formula  symmetry  system  method  remark  result  expt.
MgCdZn2S4  P3m1  -  HSE06@PBE  -  calculated lowest direct bandgap 2.756 eV  -
ScGa3O6  Cm  neutral O vacancy (next to 2 Ga and 1 Sc), 30-atom cell, from the pure elements  DFT-LDA  doubtful: it includes the strain energy of another functional's geometry  formation energy 5.4 eV  -
Al4In2Se3Te3  -  sheet  DFT (PBEsol)  -  mixing energy relative to isostructural In2TeSe and Al2TeSe sheets 1.861 meV/atom  -
W2MoS6  Cm  sheet, 2 layers  HSE06@PBE  doubtful  conduction band minimum below the vacuum level 3.7 eV  -
monoclinic ordered PtS0.5Se1.5  Cm  sheet, 2L  r²SCAN+D3(BJ)  -  calculated band-gap energy 0.7 eV  -
hexagonal AlIn2O6Sc  P-6m2  -  r²SCAN+D3(BJ)-ATM  -  calculated width of the largest electronic gap close to EF 2.903 eV; calculated ε(lowest unoccupied) − ε(highest occupied) 2.903 eV  -
orthorhombic Hg2SeTe2Zn(100) surface  Imm2  6.6 Å thick  DFT-LDA  -  surface energy 0.4 J m-2  -
Al2Se3  Cc  (010) surface, 6.7 Å film  PBEsol+D3  -  conduction band minimum below the vacuum level 3.8 eV  -
trigonal Ga3P2Sb(11-20) surface  P3m1  4.0 Å thick  DFT-LDA  -  calculated band-gap energy 1.5 eV  Ga3P2Sb (alloy, F-43m): band gap 1.65 eV (film)
L1₂-ordered AgPt3(111) surface  -  6.8 Å thick  EAM (force field)  -  surface energy 1.9 J m-2  -
trigonal As2Ga3P(11-20) surface  P3m1  5.9 Å thick  DFT (PBE)  -  E_vac − E_VBM 5.0 eV  -
K4HgP2  R-3m  (11-20) surface, 5.6 Å film  DFT (PBEsol)  -  surface energy 0.3 J m-2  -
rhombohedral indium(II) telluride  R3m  -  HSE06@PBE  -  calculated lowest direct bandgap 0.673 eV  InTe (I4/mcm): band gap 0.22 eV (polycrystal, optical absorption)
monoclinic ordered Cd0.5Zn0.5O  Cm  neutral vacancy on the zinc sublattice, biaxially strained by +3% in the (10-10) plane (ordered-cell indices), supercell of 36 atoms  r²SCANh  doubtful: the step to a band edge, which was taken from another method's bands, may not hold here  calculated width of the largest electronic gap close to EF 0.652 eV; calculated ε(lowest unoccupied) − ε(highest occupied) 0.000 eV  -
InGaSc2O6  R3  -  DFT (PBEsol)  doubtful  directional harmonic mean hole mass ⟨1/mh*⟩⁻¹ 1.767 mₑ  -
silicon(IV) oxide  -  (100) film, around 8 angstroms thick, outermost oxygen swapped out for sulfur  HSE06@PBE  -  conduction band minimum below the vacuum level 3.3 eV  -
orthorhombic Cu3Ni  Cmmm  neutral copper-on-nickel antisite, periodic cell with 32 atoms  DFT (PBE)  -  density of states within about 0.4 eV of the Fermi energy 0.506 states/eV per atom  -
Pb2ZrTiO6  P4mm  -  DFT (PBEsol)  -  calculated band-gap energy 1.7 eV  -
tetragonal CdCoGeNi(110) surface  P4mm  6.0 Å thick  DFT-LDA  doubtful: it includes the strain energy of another functional's geometry  surface energy 1.5 J m-2  -
rhombohedral GaInO3  R-3  neutral vacancy on the indium sublattice, 40-atom cell, chemical potentials of the pure elements  DFT (PBE)  -  formation energy 7.6 eV  -
monoclinic Ge3N8Si2Sn  Pm  -  rev-vdW-DF2  -  volume 13 A^3/atom  -
cubic Ca3MgO4  Pm-3m  -  DFT (PBE)  -  volume 13 A^3/atom  -
Mg2Si  Fm-3m  (111) surface, 18.3 Å film  HSE06@PBE  -  calculated lowest direct bandgap 1.671 eV  bulk Mg2Si (Fm-3m): smallest direct gap 2.17 eV
tetragonal ordered Zn0.5Cd0.5Te  P-4m2  -  RPBE  -  volume 34 A^3/atom  -
RuCo  P2/m  (001) surface, 19.1 Å film  DFT (PBE)  -  mean nearest-neighbour distance 2.526 Å; z_max − z_min of the slab's atomic positions 16.94 Å; minimum nearest-neighbour distance 2.483 Å  -
rhombohedral ordered InP0.25As0.75  R3m  neutral vacancy on the arsenic sublattice (site 1 of 3), 32-atom cell, chemical potentials of the pure elements  DFT (PBEsol)  -  formation energy 2.3 eV  -
tetragonal MgO2Pb  P4/nmm  -  DFT (PBE)  -  ΔHf -1.6 eV atom⁻¹  -
CdPbSTe  R3m  Al substituting for Pb, 1 in 7  r2SCAN meta-GGA  doubtful  substitution energy E_sub 0.1 eV  -
monoclinic Al5N6Y  C2/m  -  PET-MAD-S 1.6 (machine-learned potential)  -  volume 9 A^3/atom  -
LiMgN  -  (101) film, about 12 Å thick, with Cu for the outermost Li  DFT (PBEsol)  -  mean nearest-neighbour distance 1.991 Å; out-of-plane distance between the outermost atoms 10.43 Å; first-neighbor distance from a substitutional site to the film's host atoms 1.838 Å  -
tetragonal Mg4OSb2(001) surface  I4/mmm  7.2 Å thick  DFT (PBEsol)  -  workfunction 4.2 eV  -
rhombohedral O6ScY3  R3  yttrium-site bismuth (site 2 of 3), substituted fraction x = 1/9  DFT (PBEsol)  -  a 5.663 Å; lattice parameter c 14.76 Å; ⟨dNN⟩ (dopant site, 6-fold coordination) 2.372 Å; per-atom volume change ΔV/V0 1.415 %  -